We ran GGA-PBEsol on MgCdSn2P2As2 (P1) (+1.5% uniaxial strain along [100]) and found that its strain energy is 0.831 meV atom⁻¹ and its longitudinal stress in uniaxial tension (+) or compression (−) is 0.689 GPa.
We ran mTASK on AlTe (P63/mmc) and found that its density of states within about 0.2 eV of the Fermi energy is 0.172 states/eV per atom and its Fermi-surface average of v_F is 6.754 10⁵ m/s.
When hexagonal La2O3 (P-3m1) (-1.5% uniaxial strain along [1-100]) is calculated with r2SCAN meta-GGA, the lattice constant a is 3.901 angstrom, the lattice parameter c is 6.152 angstrom, the density is 6.596 g/cm^3, the mean nearest-neighbour distance is 2.422 angstrom, the shortest bond length from O to its first coordination sphere is 2.361 angstrom and the maximum distance from O to its first-shell neighbors is 2.756 angstrom. In the lab, unstrained La2O3 (P-3m1) shows a density of 6.51 g/cm³ (approximate). In the lab, unstrained La2O3 (hexagonal, P-3m1) shows a = 3.938, c = 6.136 Å.
We ran SCAN on NbTi₃C₂N₂ (P4mm) and found that its mean atomic volume is 10 Å3/atom.
When TiHf₃C₄ (I4/mmm) is calculated with HSE06 hybrid DFT, the density of states within about 0.2 eV of the Fermi energy is 0.096 states/eV per atom.
When ZnAlAsS (R3m) is calculated with GGA-PBEsol, the elastic stiffness constant C13 is 40.27 GPa, the elastic stiffness constant C33 is 140.5 GPa, the elastic stiffness constant C44 is 32.48 GPa, the ν_H is 0.282, the longitudinal wave speed c_L in a polycrystal is 5.575 km/s and the transverse sound velocity v_t of the polycrystalline aggregate is 3.072 km/s.
When MnC₂N₂SeS (Cm) is calculated with r2SCAN+rVV10 (remark: not the ground state), the mean atomic volume is 18 Å3/atom.
We ran GGA-PBEsol on Na2CdSnSe4 (I-4) and found that its minimum optical phonon frequency ω_min at the Γ point (imaginary modes negative) is 39.53 1/cm, its average high-frequency dielectric constant is 5.526 and its long-wavelength refractive index n_∞ averaged over polarisation directions is 2.351.
We ran SOGGA on ReLaSi₂ (Cmcm) and found that its density of states within about 0.2 eV of the Fermi energy is 0.569 states/eV per atom.
We ran GGA-PBEsol on Hg4SSeTe2 (R-3m) (at 1.5 GPa) (remark: without LO-TO splitting) and found that its highest phonon wavenumber at q = 0 (without LO–TO splitting) is 176 1/cm.
When Mo₅Nb (P2/m) is calculated with r2SCAN meta-GGA, the lattice constant a is 4.490 angstrom, the b-axis lattice constant is 4.487 angstrom, the lattice parameter c is 5.257 angstrom, the density is 9.918 g/cm^3, the mean nearest-neighbour distance is 2.737 angstrom and the mean interatomic distance between niobium and its 8 nearest neighbouring atoms is 2.758 angstrom.
When BiLi₄K₂Sb (Pmm2) is calculated with HSE06 hybrid DFT (remark: without LO-TO splitting), the highest phonon wavenumber at q = 0 (without LO–TO splitting) is 393 1/cm.
We ran r2SCAN+D3(BJ)-ATM on GaCu₃Sc₂ (R3̄m) and found that its mean atomic volume is 15 Å3/atom.
When Mo2TiS3Se3 (R3) (on the lattice of Zr2TiS3Se3) is calculated with r2SCAN+rVV10, the mean nearest-neighbour distance is 2.478 angstrom and the mean distance between the molybdenum site and the 6 closest atoms is 2.541 angstrom.
We ran PET-OMat-S (machine-learned potential) on InGaB2N4 (I-42m) (-1.6% uniaxial strain along [001]) and found that its mean atomic volume is 9 Å3/atom.
We ran rev-vdW-DF2 on GeSi5 (I-4m2) (-2.4% uniaxial strain along [001]) and found that its calculated E_gap is 0.2 eV.
We ran GGA-PBEsol on Zn₂Hg₄S₃Se₃ (P3m1) (-2.25% biaxial strain in the (0001) plane) and found that its mean atomic volume is 24 Å3/atom.
We ran r2SCAN meta-GGA on SnCu₂Na₂Te₄ (C2/m) and found that its mean distance between the tin site and the 6 closest atoms is 2.999 angstrom.
We ran HSE06 hybrid DFT on Pt6AuAs (Fm-3m) (on the lattice of Pt6AuSb) and found that its minimum optical phonon frequency ω_min at the Γ point (imaginary modes negative) is -132.6 1/cm.
When Sn₂AgMgSr (I4̄m2) (+1.5% uniaxial strain along [001]) is calculated with GGA-PBEsol, the minimum optical phonon frequency ω_min at the Γ point (imaginary modes negative) is 42.35 1/cm.
We ran HSE06 hybrid DFT on CoAgTe4 (P2/m) and found that its density of states within about 0.4 eV of the Fermi energy is 0.276 states/eV per atom.
We ran PET-MAD-S 1.6 (machine-learned potential) on SnMoTi₆ (Pm3̄) and found that its mean atomic volume is 17 Å3/atom.
When CoSrSi (P4/nmm) is calculated with GGA-PBEsol, the elastic stiffness constant C33 is 37.84 GPa, the elastic stiffness constant C44 is 21.77 GPa, the direction-averaged ω_p is 3.374 eV, the free-carrier plasma energy in the ab plane is 3.178 eV, the free-carrier plasma energy in the c direction is 3.735 eV and the direction-averaged ρλ is 18.93 10⁻¹⁶ Ω m².
We ran rVV10 on CrNiCuS₄ (I222) and found that its density of states within about 0.4 eV of the Fermi energy is 0.607 states/eV per atom, its Γ-point frequency of the computational cell's topmost phonon branch is 460.2 1/cm and its ΔH_mix relative to Cu₂CrS₄ (I4̄2m) and Ni₂CrS₄ (I4̄2m) is 5.712 meV atom⁻¹.
When Al₂In₃As₄Sb (R3m) is calculated with AM05 (remark: doubtful: it includes the strain energy of another functional's geometry), the ΔE_f is -0.2 eV atom⁻¹.
We ran r2SCAN meta-GGA on Ga₄NP₃ (P4̄m2) and found that its mean atomic volume is 18 Å3/atom.
When AlB2-type ZrB₂ (-2.4% uniaxial strain along [1-100]) is calculated with SCAN+rVV10, the density of states within about 0.2 eV of the Fermi energy is 0.092 states/eV per atom, the strain energy is 10.58 meV atom⁻¹ and the longitudinal stress in uniaxial tension (+) or compression (−) is -14.11 GPa.
When SrB₂Te₄ (Cccm) is calculated with GGA-PBEsol, the Debye temperature from elastic constants is 204.3 K.
We ran r2SCAN meta-GGA on Y2AlN3 (Immm) (+1.6% biaxial strain in the (010) plane) (remark: without LO-TO splitting) and found that its highest phonon wavenumber at q = 0 (without LO–TO splitting) is 570 1/cm.
When MgH₂CdO₂Cl₂ (P3m1) is calculated with WC, the mean atomic volume is 14 Å3/atom.
We ran r2SCAN+D3(BJ)-ATM on AgNCO (P21/m) and found that its mean atomic volume is 14 Å3/atom. Experimentally, AgNCO (P21/m) has a volume of 14.89 Å³/atom (diffraction).
When Sn₂AlGaRh₄ (Pmmm) is calculated with GGA-PBEsol, the density is 10.27 g/cm^3, the mean nearest-neighbour distance is 2.698 angstrom, the lattice constant a is 3.410 angstrom, the b-axis lattice constant is 4.199 angstrom, the lattice parameter c is 8.424 angstrom and the mean distance between the rhodium site and the 8 closest atoms is 2.707 angstrom.